Simulation summary

WTa3S3Se5 [Pm] by r2SCAN+rVV10 (remark: doubtful: it includes the strain energy of another functional's geometry) => formation energy from the elements -0.96 eV/atom
PbBi2TiO6 [R32, #155], under 6 GPa by WC => reciprocal of the direction-averaged inverse hole effective mass 0.678 m0
Na2VAlO4 [C2/m], spins alternating (010) planes by HSE03 => largest single-site spin moment (m_max) 1.556 μ_B
Mg14CdSb [P-6m2] by optB88-vdW => DOS near E_F (about ±0.4 eV) 0.397 states/eV per atom
HfSSe [Cm, #8] by rVV10 => crystal density 6.588 g cm⁻³, average nearest-neighbor distance ⟨d_NN⟩ 2.609 Å, a 12.12 Å, lattice parameter b 7.460 Å, lattice parameter c 6.459 Å, lattice parameter β (conventional cell) 90.47 degrees
KTi2CP [P4mm] by MACE-MPA-0 (machine-learned potential) => mean atomic volume 21.5 Å³/atom
Cu4In7Sb [R3m, #160] by PBE => formation energy from the elements -0.01 eV/atom
ordered InP0.5As0.5 [I-42d, #122], ε_[001] = +0.5%, uniaxial by LDA => total energy per atom referenced to zero strain 0.112 meV/atom, stress along the uniaxial loading direction (positive for tension) 0.271 GPa
Zn4GeSi3N8 [P-4, #81], +1.6% isotropic strain within the (110) plane by PET-OMAD-S (machine-learned potential) => mean atomic volume 10.7 Å³/atom
inverse spinel magnesium gallate [Imma, #74], under uniaxial strain of -2.4% in the [010] direction, other dimensions fixed by MACE-MPA-0 (machine-learned potential) => total energy per atom referenced to zero strain 5.993 meV/atom, stress along the uniaxial loading direction (positive for tension) -7.762 GPa
cadmium oxide (CdO) [F-43m, #216], +0.75% isotropic strain within the (001) plane by PBEsol => computed band-gap energy 0.00 eV; vs lab value: CdO (Fm-3m): optical gap = 2.3 eV (undoped)
CePdGa6 [P4/mmm, #123], -3% isotropic strain within the (100) plane by SevenNet-0 (machine-learned potential) => total energy per atom referenced to zero strain 9.219 meV/atom, mean in-plane normal stress in the tension-positive convention -2.818 GPa
TiNbAl6 [Cmmm, #65] by PET-MAD-S 1.6 (machine-learned potential) (remark: without LO-TO splitting) => top zone-centre optical mode 365 1/cm
InGaAs2 [P3m1], +1.6% biaxial strain in the (0001) plane, other dimensions held by r²SCAN (remark: without LO-TO splitting) => top zone-centre optical mode 251 1/cm
MgFeF4 [Cmmm, #65], ε_[001] = -0.75%, uniaxial by PBEsol => magnetization M 0.67 μ_B/atom
GeSi5C2 [R3m] by LDA => DOS near E_F (about ±0.2 eV) 0.246 states/eV per atom
Ni2PCl [P-4m2, #115], +3% (001) biaxial strain, out-of-plane dimension fixed by PBE => total energy per atom referenced to zero strain 11.20 meV/atom, mean in-plane normal stress in the tension-positive convention 3.757 GPa
PbHgSSe [P3m1, #156] by PBE (remark: doubtful: the gap is so narrow that the bands may be inverted) => reciprocal of the direction-averaged inverse hole effective mass 0.771 m0
ordered Ga0.75Al0.25As [Amm2, #38] by GFN1-xTB (tight binding) => mean atomic volume 23.4 Å³/atom
rutile vanadium dioxide [P42/mnm, #136], under uniaxial strain of +2.4% in the [001] direction, other dimensions fixed by PBEsol => average nearest-neighbor distance ⟨d_NN⟩ 1.925 Å, smallest first-neighbour distance of oxygen 1.925 Å, d_max from O to its first coordination shell 1.929 Å
HfV3N4 [Cmmm, #65], same cell size and shape as HfTi3N4 by vdW-DF-C09 (remark: doubtful) => magnetization M 0.17 μ_B/atom
ScGaAlN3 [I4mm, #107] by PBE (remark: doubtful) => electron effective mass m* 0.28 m0
AlCu [P4/mmm, #123], ε_[110] = -0.75%, uniaxial by PET-OMat-S (machine-learned potential) => mean atomic volume 13.3 Å³/atom; vs lab value: unstrained AlCu (C2/m): volume = 14.03 Å³/atom (diffraction)
rock-salt zirconium nitride [Fm-3m, #225] by PBE => single-crystal elastic constant C44 119.9 GPa, Voigt-Reuss-Hill Poisson ratio ν_VRH 0.251, longitudinal acoustic velocity (polycrystalline average) 7.941 km s⁻¹, transverse acoustic velocity v_T in polycrystalline form 4.581 km s⁻¹, Debye temperature Θ_D from the average sound velocity 656.6 K; vs lab value: C44 = 138 GPa (rock salt), Poisson's ratio = 0.22 (sound velocity), Debye temperature = 515 K (calorimetric)
Ge2S2TeSe [P3m1] by r²SCAN => DOS near E_F (about ±0.4 eV) 0.352 states/eV per atom
A15 Mo3Ge [Pm-3n] by PBE => mean atomic volume 15.3 Å³/atom
BaSnO2 [P4mm, #99], same cell size and shape as PbSnO2 by rev-vdW-DF2 => reciprocal of the direction-averaged inverse hole effective mass 0.916 m0
Pb2HfSnO6 [P4/mmm, #123] by PBEsol => a 4.103 Å, lattice parameter c 8.133 Å, crystal density 9.793 g cm⁻³, average nearest-neighbor distance ⟨d_NN⟩ 2.207 Å
HSnPO3, nanosheet by SCAN => E_vac − E_VBM 6.43 eV
SiGa [I-4m2, #119] by PET-OMAD-S (machine-learned potential) => mean atomic volume 16.6 Å³/atom
face-centered cubic platinum by vdW-DF => mean atomic volume 16.4 Å³/atom; vs lab value: volume = 15.09 Å³/atom (diffraction)
Fe4Co [Fmmm, #69], +2% isotropic strain within the (001) plane by PBEsol => spin polarization ratio near the Fermi energy -0.10 %, largest single-site spin moment (m_max) 2.527 μ_B, mean in-plane normal stress in the tension-positive convention 6.323 GPa